Calculated properties

When Ti₂Sn [P6₃/mmc, no. 194] (at 4 gigapascals) is calculated with r²SCAN (remark: doubtful: the average over energy may be far from the value at the Fermi level itself, and can even change the other way), the density of states within about 0.2 eV of the Fermi level is 0.442 states/eV per atom. When V₂CGe MAX phase is calculated with MS-B86bl, the density of states within about 0.2 eV of the Fermi level is 0.584 states/eV per atom. When Rb₂InBiI₆ [R3, no. 146] is calculated with GGA-PBEsol, the volume is 46 Å³/atom. When FeCu₅Pt₂ [I4/mmm, no. 139] is calculated with r²SCAN (remark: not the ground state), the volume is 13 Å³/atom. When ordered Hf₀.₅Ti₀.₅S₂ [Pmn2₁, no. 31] is calculated with SCAN+rVV10, the mean electron effective mass is 0.86 m_e. We ran GGA-PBEsol on CaMgS₂ [P4/mmm, no. 123] (+1.2% equibiaxial strain in (001)) and found that its energy relative to the unstrained cell is 2.765 meV/atom and its mean in-plane stress, positive in tension is 1.793 GPa. When ordered RbLiMg₀.₅Zn₀.₅Se₂ [C222, no. 21] is calculated with GGA-PBEsol, the transverse speed of sound in a polycrystal is 1.979 km/s and the elastic Debye temperature is 225.0 K. When Ni5SiP [P4/mmm] is calculated with PET-OMat-S (machine-learned potential), the lowest optical phonon at the zone centre (negative if imaginary) is 144.0 cm⁻¹. We ran HSE12 on GaBNSb [Pmc2₁, no. 26] and found that its volume is 17 Å³/atom. We ran HSE on SrNiCuSi [R3m, no. 160] and found that its density of states within about 0.2 eV of the Fermi level is 0.349 states/eV per atom and its mean Fermi velocity is 6.965 10⁵ m/s. We ran r²SCAN on La₄O [Pm3̄m, no. 221] (-0.8% equibiaxial strain in (110)) (remark: without LO-TO splitting) and found that its highest zone-center phonon frequency is 263 cm-1. When double perovskite Ba₂ScNbO₆ is calculated with HSE (remark: doubtful: it includes the strain energy of another functional's geometry), the formation energy is -3.3 eV/atom. When CoIr2NiSi2 [I-4] is calculated with GGA-PBEsol, the volume is 13 Å³/atom. When CuIr₃ [Cmmm, no. 65] (uniaxially strained by +2.4% along [100]) is calculated with PET-OMat-S (machine-learned potential), the lowest optical phonon at the zone centre (negative if imaginary) is 12.26 cm⁻¹. When alpha-PbO2-type SnO₂ [Pbcn, no. 60] is calculated with HSE, the calculated smallest direct gap is 3.220 eV. When SnO2 (Pbcn) is measured, the band gap is 3.74 eV (film, optical transmission). When Cr2GaB [P63/mmc] is calculated with r²SCAN, the density is 6.813 g/cm³, the mean distance to the nearest neighbour is 2.153 Å, the lattice constant a is 2.901 Å, the lattice constant c is 12.34 Å and the mean distance from the Ga site to its 12 nearest neighbours is 2.747 Å.